Crystal; Space group; Case; Theory; Result; measured
wurtzite CuCl; P63mc; -3% uniaxial strain along [11-20]; GFN1-xTB (tight binding); V/N 20.8 Å3/atom; unstrained CuCl (P63mc): volume = 21.25 Å³/atom (diffraction)
gaspéite (NiCO3); -; -; B3LYP; "calculated minimum direct band gap 5.326 eV; largest single-site spin moment (m_max) 1.714 Bohr magnetons"; ordered moment = 1.9 μB (for Ni, at 4.5 K, by neutron diffraction, on a powder)